Simulation summary

When hexagonal diamond silicon is calculated with rSCAN, the V/N is 20 Å³/atom. Experimentally, Si (Fd-3m) has a volume of 20.02 Å³/atom (298 K, diffraction).

We ran DFT (r2SCAN) on β-lithium aluminide (-1% biaxial strain in the (001) plane) and found that its V/N is 16 Å³/atom.

We ran PBE+D3(BJ) on AlMgSi in P4/nmm and found that its V/N is 17 Å³/atom.

We ran PET-OMat-S+D3(BJ) (machine-learned potential) on half-Heusler NiScSb in F-43m (-2.4% uniaxial strain along [001]) and found that its V/N is 18 Å³/atom.

We ran DFT-PBE on hexagonal close-packed lutetium (+2% biaxial strain in the (0001) plane) and found that its V/N is 30 Å³/atom. As measured, unstrained Lu (P63/mmc) has a volume of 29.69 Å³/atom (diffraction).

We ran DFT (r2SCAN) on Nb2TaTi in Fm-3m and found that its V/N is 18 Å³/atom.

We ran DFT (LDA) on InPd2Au in P-3m1 and found that its V/N is 16 Å³/atom.

When sphalerite zinc(II) selenide (+2% biaxial strain in the (111) plane) is calculated with DFT-PBE, the V/N is 24 Å³/atom. Measurements on unstrained ZnSe (F-43m) find a volume of 22.55 Å³/atom (diffraction).

When Co2RuNb in P4/mmm is calculated with DFT-PBE, the V/N is 13 Å³/atom.

We ran DFT-PBE on Na4ICl3 in Pm-3m and found that its V/N is 26 Å³/atom.

We ran DFT-PBEsol on Al2Nb4CN in P-3m1 and found that its V/N is 14 Å³/atom.

We ran PBE+D3(BJ) on 2H-tin(IV) sulfide (+1.5% biaxial strain in the (0001) plane) (remark: doubtful: the cell may not be fully relaxed) and found that its V/N is 23 Å³/atom.

When WMoC in I-4m2 is calculated with PET-MAD-S 1.6 (machine-learned potential), the V/N is 12 Å³/atom.

We ran DFT (LDA) on calcite-type sodium nitrate (at 7.5 GPa) and found that its V/N is 10 Å³/atom. In experiments on NaNO3 (R-3c) at ambient pressure, the volume is 12.28 Å³/atom (diffraction).

We ran DFT-PBE on fcc calcium and found that its V/N is 40 Å³/atom. Measurements on it find a volume of 43.93 Å³/atom (298 K, diffraction).

We ran DFT-PBEsol on chalcopyrite silver indium telluride and found that its V/N is 33 Å³/atom. As measured, it has a volume of 33.02 Å³/atom (diffraction).